Computed values

* Ta₃Mn₃SiB₂ (space group #189): r2SCAN meta-GGA ρ_calc 11.92 g/cm³, energy relative to competing phases 70 meV per atom, cohesive energy E_c 6.14 eV/atom, density of states at the Fermi energy 0.17 per eV per atom
* O1-cobalt dioxide: r²SCAN+U bulk modulus B_0 58 GPa
* Sr₃FeO₅ (space group #2): r²SCAN+U ρ_calc 4.93 g/cm³
* LaNiPO (space group P4/nmm): r2SCAN meta-GGA formation enthalpy -2.13 eV/atom
* Ca₂BN₂Cl (space group #166): HSE06 hybrid DFT computed E_gap 4.22 eV [experiment: Ca2BN2Cl (Pnma): band gap = 3.99 eV (powder, diffuse reflectance)]
* Li₂CaBeN₂ (space group #14): r²SCANh mean atomic volume 12.5 Å3/atom
* Ca(ClO₄)₂·4H₂O (space group #70): r²SCAN+D3 ρ_calc 2.08 g/cm³, energy relative to competing phases 47 meV per atom [experiment: Ca(ClO4)2(H2O)4 (P-1): density = 2.1 g/cm³]
* Sr₂MnMoO₆ (space group #139): r2SCAN meta-GGA mean atomic volume 12.2 Å3/atom [experiment: Sr2MnMoO6 (P21/c): volume = 12.81 Å³/atom (diffraction)]
* fluorite cadmium fluoride (space group #225): r²SCAN+rVV10 mean atomic volume 12.9 Å3/atom [experiment: volume = 13.03 Å³/atom (diffraction)]
* CsSr₂Br₄Cl (space group #140): r²SCAN+rVV10 ρ_calc 4.21 g/cm³, cohesive energy E_c 3.92 eV/atom
* CsTl₄BrF₄ (space group #63): HSE06 hybrid DFT computed smallest direct gap 4.00 eV
* SrBCCl (space group #64): r2SCAN meta-GGA mean atomic volume 16.2 Å3/atom